Mo2 Ta3 W1 in Cmmm
functional: PET-OMAD-S (machine-learned potential)
mean atomic volume: 16 Å³/atom

Nb5 Pd1 Ta1 Ti1 in Immm
functional: GGA-PBEsol
mean atomic volume: 17 Å³/atom

Ni1 Si1 V1 in Pnma
functional: GGA-PBEsol
mean atomic volume: 12 Å³/atom

PtSiS in Pca21
functional: PET-OMAD-S (machine-learned potential)
mean atomic volume: 16 Å³/atom

Cu2 Pd1 Pt1 in P4/mmm
functional: r2SCAN meta-GGA
mean atomic volume: 13 Å³/atom

Cd3 Pb1 Se4 in I-42m
functional: MACE-MPA-0 (machine-learned potential)
mean atomic volume: 33 Å³/atom

delafossite CuInO2 in R-3m
functional: HSE06 hybrid DFT
mean atomic volume: 14 Å³/atom
experiment: volume = 13.60 Å³/atom (diffraction)

ordered Mg0.2Cd0.8Te in R3m
functional: GGA-PBEsol
mean atomic volume: 34 Å³/atom